Simulation summary

Crystal, Space group, Method, Remark, Result, measured
rhombohedral YZnPO, "R-3m, #166", HSE06, -, calculated minimum direct energy gap 2.10 eV, -
trigonal LaCrTeO6, "P312, #149", r2SCAN, -, calculated minimum direct energy gap 2.59 eV, -
alpha-YSF, "P4/nmm, #129", HSE06, -, calculated minimum direct energy gap 2.28 eV, -
KCaBi, P4/nmm, HSE06, -, calculated minimum direct energy gap 1.57 eV, -
tetragonal CsFe2AsSe, "I4mm, #107", r2SCAN, -, calculated minimum direct energy gap 0.56 eV, -
FeF3, R32, r2SCAN+U, -, calculated minimum direct energy gap 4.09 eV, -
tetragonal SrGeO4H2, "I-42d, #122", HSE06, -, calculated minimum direct energy gap 6.24 eV, -
rhombohedral CrMoO3, "R-3, #148", HSE06, -, calculated minimum direct energy gap 2.60 eV; density ρ 6.28 g cm⁻³, -
tetragonal Sr2B2O5, "P4/nbm, #125", r2SCAN, -, calculated minimum direct energy gap 5.48 eV, -
tetragonal Nd2Cr9O10, "P-42m, #111", r2SCAN, 4f levels left out, calculated minimum direct energy gap 0.84 eV, -
anti-Ruddlesden-Popper Ca4Sb2O, I4/mmm, HSE06, -, calculated minimum direct energy gap 1.84 eV, -
tetragonal BaLuMgO2(BO3), "P4bm, #100", HSE06, -, calculated minimum direct energy gap 5.53 eV, -
tetragonal BaSrB2O5, "P4/nbm, #125", HSE06, -, calculated minimum direct energy gap 6.13 eV, -
tetragonal SrHfO3, "I4/mcm, #140", HSE06, -, calculated minimum direct energy gap 5.78 eV, "SrHfO3 (Pnma): band gap = 6.1 eV (film, spectroscopic ellipsometry)"
cubic SrMnO3, "Pm-3m, #221", r2SCAN, -, calculated minimum direct energy gap 0.96 eV, "SrMnO3 (4H hexagonal perovskite, P63/mmc): band gap = 2.5 eV (film, UV-Vis transmission)"
SrZn(CO3)2, P-4n2, LDA, -, calculated minimum direct energy gap 3.67 eV, -